RhRuTi₂ [Fm3̄m] by r²SCAN => volume 14.5 Å³ per atom
AgInTe2 [I-42d] by r²SCAN => bulk modulus 44 GPa; vs experiment: bulk modulus = 34.01 GPa (powder)
NiSe₂ [P3̄m1], biaxially strained by -1.2% in the (0001) plane by HSE06+D3(BJ) => computed band gap 0.00 eV
In₂GaPBi₂ [P3m1] by PET-OMat-S (machine-learned potential) => bulk modulus 38 GPa
V₂Cu₃O₈ [P1̄] by r²SCAN => lowest optical phonon at the zone centre (negative if imaginary) 76.25 cm⁻¹
BeK₂GeCl₆ [R3] by r²SCAN => electron effective mass 1.09 electron masses
BiSn₂Ca [P4/mmm] by LAK (remark: doubtful: it includes the strain energy of another functional's geometry) => formation energy -0.18 eV per atom
SnHf₂STe₃Se₂ [P1] by HSE06+D3(BJ) => computed band gap 0.00 eV
BaZrAs2 [P63/mmc] by HSE => elastic constant C33 133.7 GPa, elastic constant C44 53.66 GPa, Poisson's ratio (Hill average) 0.248, longitudinal speed of sound in a polycrystal 4.545 km/s, transverse speed of sound in a polycrystal 2.632 km/s, elastic Debye temperature 291.6 K
BaAl2O4 [P6322], +0.75% uniaxial strain along [1-100] by B3LYP+SOC => computed band gap 5.87 eV; vs experiment: unstrained BaAl2O4 (P63): band gap = 5.8 eV (approximate)
LuSbS [I4/mmm] by GGA-PBEsol => computed band gap 0.00 eV
Sc₂PS [C2/m] by r²SCAN => lattice constant a 6.440 Å, lattice constant b 3.721 Å, lattice constant c 6.477 Å, density 3.468 g/cm³, mean distance to the nearest neighbour 2.617 Å, mean distance from P to its 6 nearest neighbours 2.600 Å